crystal & space group & case & method & mean atomic volume [Å³ per atom] & experimental value \\
\hline
O2 Sn1 & #227 & - & rigid-ion Morse (force field) & 29.0 & O2 Sn1 (P42/mnm): volume = 11.92 Å³/atom (diffraction) \\
As1 Na3 Se3 & #161 & - & PBEsol & 24.4 & - \\
As1 In2 P1 & #156 & - & MACE-MPA-0 (machine-learned potential) & 28.1 & - \\
S1 Se1 Zn2 & #156 & +2% isotropic strain within the (11-20) plane & r2SCAN & 21.7 & - \\
C1 Si6 Sn1 & #160 & - & PET-OMAD-S (machine-learned potential) & 18.6 & - \\
Ge3 Ni4 Si1 & #6 & -2.4% isotropic strain within the (100) plane & LDA & 12.3 & - \\
Ag1 F1 S1 Sr1 & #129 & - & PBEsol & 18.2 & - \\
NaCl-type SnAs & - & - & r2SCAN & 23.7 & - \\
TaTiSi2 & Cmmm & +1.6% biaxial strain in the (010) plane & PBE & 15.7 & - \\
Al1 N4 Sc3 & #166 & - & LDA & 10.2 & - \\
H2 K1 O3 P1 S1 & #8 & +3% isotropic strain within the (100) plane & PBEsol & 14.6 & unstrained H2 K1 O3 P1 S1 (Cm): volume = 14.40 Å³/atom (293 K, diffraction) \\
Au1 Ga2 & #225 & - & PBEsol & 18.8 & volume = 18.57 Å³/atom (diffraction) \\
La2 Si3 Y2 & #187 & P = 1.5 GPa & PET-OMAD-S (machine-learned potential) & 29.7 & - \\
GaAlN2 & R3m & - & MACE-MPA-0 (machine-learned potential) & 11.2 & - \\
Pb4 S3 Se1 & #65 & - & LDA & 25.1 & - \\
Ni2CuSn & F-43m & at 6 GPa & r2SCAN & 12.6 & Ni2CuSn (Fm-3m) at ambient pressure: volume = 13.05 Å³/atom (diffraction) \\
Mo2SSeTe2 & P3m1 & - & rev-vdW-DF2 & 22.2 & - \\
Cd2 Hg1 S4 Zn1 & #8 & - & MACE-MPA-0 (machine-learned potential) & 23.3 & - \\
Bi1 Nb1 O6 Pb2 & #123 & - & PBE & 15.6 & - \\
SnGe3S2Se2 & Imm2 & at 0.5 GPa & MACE-MPA-0 (machine-learned potential) & 24.2 & - \\
Ga2B3N3P2 & Cm & - & PET-MAD-S 1.6 (machine-learned potential) & 10.3 & - \\
CaC2-type BaO2 & - & -1% isotropic strain within the (110) plane & vdW-DF-cx & 16.2 & unstrained BaO2 (I4/mmm): volume = 16.33 Å³/atom (diffraction) \\
La1 Zn2 & #191 & - & PBEsol & 21.4 & La1 Zn2 (Imma): volume = 23.00 Å³/atom (diffraction) \\
WMoGe2Si2 & P4mm & - & PBEsol & 14.1 & - \\